{"compound": "Fe5Co2Pt2Ni", "space_group": "P4/mmm", "method": "DFT-PBEsol", "total magnetic moment per atom [μ_B/atom]": 1.82}
{"compound": "κ-Fe3AlC", "space_group": "Pm-3m", "method": "DFT-PBEsol", "total magnetic moment per atom [μ_B/atom]": 0.59}
{"compound": "Ta₃MnLi₂O₈", "space_group": "R3m", "system": "ε_[0001] = +3%, uniaxial", "method": "DFT-PBEsol", "total magnetic moment per atom [μ_B/atom]": 0.32}
{"compound": "L10 NiFe", "method": "WC", "total magnetic moment per atom [μ_B/atom]": 1.56, "experiment": "Fe0.5Ni0.5 (alloy, Fm-3m): saturation moment per atom 1.69 μB (experimental value quoted from Swartzendruber et al.)"}